{"formula": "CrSn", "sg": "P2_13, No. 198", "xc": "DFT (PBEsol)", "remark": "not the ground state", "D(E) averaged from about 0.2 eV below to about 0.2 eV above EF [states/eV per atom]": 1.041, "spin polarization ratio near the Fermi energy [%]": 7.22, "highest spin magnetic moment among all atomic sites [μB]": 1.745}
{"formula": "Cu2HgHfS3Se", "sg": "Cm", "xc": "PET-OMAD-S (machine-learned potential)", "shear modulus (VRH average) [GPa]": 13.43, "E_VRH [GPa]": 37.96, "Poisson's ratio (Hill)": 0.414, "longitudinal wave velocity of the polycrystalline aggregate [km s⁻¹]": 3.701, "isotropic aggregate VS [km s⁻¹]": 1.420, "Debye temperature from elastic constants [K]": 173.1}
{"formula": "Ag3Ba2In3SrY3", "sg": "Imm2, No. 44", "xc": "OFR2", "D(E) averaged from about 0.4 eV below to about 0.4 eV above EF [states/eV per atom]": 0.698}
{"formula": "Ir8Te5S7", "sg": "P1", "case": "+2.4% biaxial strain in the (001) plane", "xc": "LAK", "optical absorption threshold at 10 per micron [eV]": 1.100, "optical reflectance for 589 nm light [%]": 47.33, "refractive index at 589 nm": 4.016, "Im(ñ) at 589 nm": 2.311, "refractive index at 193 nm": 1.719, "Im(ñ) at 193 nm": 2.082}
{"formula": "CTe2", "sg": "Pnma", "xc": "r2SCAN+D3(BJ)", "calculated direct gap Eg,dir [eV]": 1.185}
{"formula": "Al2C2NbZr3", "sg": "P-3m1, No. 164", "case": "P-3m1 chemical order, 17% hetero-pairs", "xc": "DFT (PBEsol)", "volume per atom [Å³ per atom]": 16.2}
{"formula": "Cr5Ge3C", "sg": "P63/mcm", "case": "-1.2% uniaxial strain along [0001]", "xc": "DFT (PBEsol)", "net spin moment [μB/atom]": 0.35}
{"formula": "Ge3PtSr", "sg": "I4mm, No. 107", "case": "-4.5% (001) biaxial strain", "xc": "DFT (r2SCAN)", "unit-cell parameter a [Å]": 4.311, "unit-cell edge length c [Å]": 10.57, "density ρ [g cm⁻³]": 8.465, "mean nearest-neighbor separation [Å]": 2.627, "minimum first-shell distance around Ge [Å]": 2.473, "longest Ge–X distance (X = first-shell neighbor) [Å]": 2.665, "experiment": "unstrained Ge3PtSr (I4mm): a = 4.486, c = 10.136 Å (X-ray powder diffraction)"}